Computed values

Na₂La₄Ta₂S₁₁O (space group P1) was studied in AM05 (remark: doubtful: it includes the strain energy of another functional's geometry), where its ΔE_f equals -1.74 eV atom⁻¹.
Within M06-2X, Al₆PAs₅ (space group P4̄m2) (under 4 GPa pressure) is found to have a calculated minimum vertical band gap of 4.104 eV.
monoclinic Ba₂BiSbO₆ was studied in vdW-DF2, where its volume per atom equals 17.0 A^3/atom. When Ba2BiSbO6 (C2/m) is measured, the volume is 15.54 Å³/atom (diffraction).
Within SOGGA, HfTiW6 (space group Cmmm) is found to have a volume per atom of 16.0 A^3/atom.
Within hybrid DFT (HSE06), Zr₂Ru₃IrSi₃ (space group Amm2) is found to have a calculated bandgap of 0.00 eV.
Within GAM, MnVCo₆In₄ (space group C2/m) (remark: doubtful) is found to have an average DOS within approximately ±0.4 eV of the Fermi level of 1.109 states/eV per atom, a spin polarization ratio near the Fermi energy of -52.98 % and a maximum local spin moment of 3.699 Bohr magnetons.
Within DFT (r2SCAN), InAl₄Sb₃As₂ (space group R3m) is found to have a calculated minimum vertical band gap of 0.845 eV.
CN (space group Pnnm) (+1% biaxial (010) strain at constant perpendicular cell length) was studied in DFT (PBEsol), where its E_strain equals 3.911 meV atom⁻¹ and its direction-averaged in-plane stress σ_ip (positive for tension) equals 10.63 GPa.